Crystal	Space group	Case	Theory	Remark	Result	expt.
GePb3C3Sn	Pmm2	-	r2SCAN	-	calculated band gap 0.0 eV	-
CrVO4-type FeVO4	-	-	SCAN	not the ground state	largest spin moment on one atom 4.138 μB	FeVO4 (P-1): ordered moment 4.51 μB (for Fe, the largest of three sites, along the ellipse's major axis, at 2 K, by neutron diffraction)
SiGe5N8	Pm	neutral germanium vacancy defect (Vac_Ge) (site 1 of 5), 28-atom simulation cell, with respect to the elemental phases	PW91	doubtful: it includes the strain energy of another functional's geometry	formation energy 8.7 eV	-
Zr3GeO8	I-42m	zirconium-site niobium (Nb_Zr) (4-fold site), 1/6 substitution	SevenNet-l3i5 (machine-learned potential)	-	substitution energy 2.8 eV	-
BaSi	-	film with its surfaces parallel to the (100) planes, thickness ≈ 8 Å	LDA	-	density of states within about 0.2 eV of the Fermi level 0.862 states/eV per atom	-
wurtzite AlP(11-20)	-	3.9-Å-thick slab	LDA	doubtful: it includes the strain energy of another functional's geometry	surface energy 0.9 J/m2	-
TaSi2	Fddd	tantalum-site zirconium (Zr_Ta), x_Zr = 12.5%	r2SCAN	-	density of states within about 0.4 eV of the Fermi level 0.262 states/eV per atom	-
PdNi(001)	Pmmn	5.4-Å-thick slab	vdW-DF-cx	-	density of states within about 0.2 eV of the Fermi level 1.904 states/eV per atom; spin polarisation near the Fermi level -84.49 %; largest spin moment on one atom 0.883 μB	-
IrNiSi2	Pmm2	-	RPBE	doubtful: it includes the strain energy of another functional's geometry	formation energy -0.5 eV/atom	-
YAl2Ge2	P-3m1	germanium-site silicon (Si_Ge), 1/12 substitution	PBE	-	density of states within about 0.4 eV of the Fermi level 0.314 states/eV per atom	-
SnGe5Si2	P3m1	neutral Ge vacancy (next to 3 Si and 1 Sn), 32-atom cell	r2SCAN	-	mean outward shift of the defect site's first shell of neighbours -0.557 Å; largest shift of a host atom 2.389 Å	-
Li3Ga2AlO6(010)	C2/m	8.6-Å-thick slab	PBE+D3(BJ)	doubtful: it includes the strain energy of another functional's geometry	surface energy 2.3 J/m2	-